Calculated properties

## V₄C₂GaSn (#187)
DFT (r2SCAN) results
volume per atom: 12.5 A^3/atom

## D019 Fe₃Ge, ↑↑ spin arrangement
DFT (r2SCAN) results
remark: doubtful
volume per atom: 12.4 A^3/atom
experimental value: Fe3Ge (P63/mmc): volume = 12.21 Å³/atom (diffraction)

## Ag
AM05 results
volume per atom: 16.7 A^3/atom
experimental value: volume = 17.05 Å³/atom (293 K, diffraction)

## MoSiC₂ (#160)
DFT (r2SCAN) results
volume per atom: 11.5 A^3/atom

## TiCo₂Sn (#123), +0.5% (001) biaxial strain
DFT (PBEsol) results
volume per atom: 13.8 A^3/atom
experimental value: unstrained TiCo2Sn (Fm-3m): volume = 14.02 Å³/atom (diffraction)

## Co6TiSi4 (P-6m2), at 8 GPa
DFT (r2SCAN) results
volume per atom: 11.0 A^3/atom

## CsPbBr₃ (#63)
DFT (r2SCAN) results
volume per atom: 38.8 A^3/atom
experimental value: CsPbBr3 (Pnma): volume = 39.66 Å³/atom (293 K, diffraction)

## Ag₂ZnSnSTe₃ (#8), -2% (001) biaxial strain
DFT (PBEsol) results
volume per atom: 28.3 A^3/atom

## MnFe2In3 (P4/mmm)
DFT (PBEsol) results
remark: not the ground state
volume per atom: 16.0 A^3/atom

## ZrCoAs (P4/nmm)
HISS results
volume per atom: 17.4 A^3/atom

## CsK₂InBr₄ (#139), under an applied pressure of 4 GPa
DFT (r2SCAN) results
volume per atom: 33.6 A^3/atom

## TaW₄MoN₆ (#187), -1.5% (11-20) biaxial strain
DFT (r2SCAN) results
volume per atom: 10.1 A^3/atom

## CaMn₂C₂ (#70), spin-paired calculation
DFT (PBEsol) results
volume per atom: 11.3 A^3/atom

## BaCF (C2/m)
DFT (PBEsol) results
volume per atom: 21.0 A^3/atom

## ZnSe (#160)
DFT (r2SCAN) results
volume per atom: 22.7 A^3/atom
experimental value: ZnSe (F-43m): volume = 22.55 Å³/atom (diffraction)

## AgSbS₂ (#62), +1% (010) biaxial strain
DFT (PBEsol) results
volume per atom: 22.9 A^3/atom
experimental value: unstrained AgSbS2 (C2/c): volume = 23.17 Å³/atom (diffraction)

## In4AlAs5 (Cm), +0.75% biaxial strain in the (100) plane
MACE-MPA-0 (machine-learned potential) results
volume per atom: 28.5 A^3/atom

## Nb₃Co₂Cu (#123)
DFT (PBEsol) results
volume per atom: 13.9 A^3/atom

## MnIn (P4/mmm)
TPSS results
volume per atom: 17.1 A^3/atom

## La₂Ni₂SnSiAs₂ (#99), -0.5% (001) biaxial strain
DFT (PBEsol) results
volume per atom: 20.7 A^3/atom

## Ti3Pt2NiSi3 (Cm)
hybrid DFT (HSE06) results
volume per atom: 15.8 A^3/atom

## CrFe₅Al₄ (#123), uniaxial strain ∥ [001]: +2.25%
MACE-MPA-0 (machine-learned potential) results
volume per atom: 11.7 A^3/atom

## MgTe (#225), uniaxial strain ∥ [001]: +1%
DFT (r2SCAN) results
volume per atom: 26.4 A^3/atom
experimental value: unstrained MgTe (P63mc): volume = 32.42 Å³/atom (diffraction)

## Ca₂Se₃ (#2)
DFT (PBEsol) results
volume per atom: 25.6 A^3/atom

## Co₃Pt₂Cu (#12), -0.75% (001) biaxial strain
MACE-MPA-0 (machine-learned potential) results
volume per atom: 12.9 A^3/atom

## ordered Ba₀.₇₅Sr₀.₂₅Po (#221)
hybrid DFT (HSE06) results
volume per atom: 44.8 A^3/atom

## Co₄NiVS₈ (#160), +1% (0001) biaxial strain
MACE-MPA-0 (machine-learned potential) results
volume per atom: 15.0 A^3/atom

## In2Ga3Al3As8 (P3m1), -0.8% biaxial strain in the (10-10) plane
DFT (PBEsol) results
volume per atom: 23.9 A^3/atom

## SnZrV2Se8 (P2/m), at 1 GPa
r2SCAN+D3(BJ) results
volume per atom: 22.6 A^3/atom

## Ca2Cu6P5 (I4/mmm), -0.8% biaxial strain in the (001) plane
DFT (PBEsol) results
volume per atom: 14.5 A^3/atom

## Zn4MnSe4Te (I-4)
r2SCAN+rVV10 results
volume per atom: 24.0 A^3/atom

## Nb₃IrPdIn₃ (#174)
DFT (r2SCAN) results
volume per atom: 18.6 A^3/atom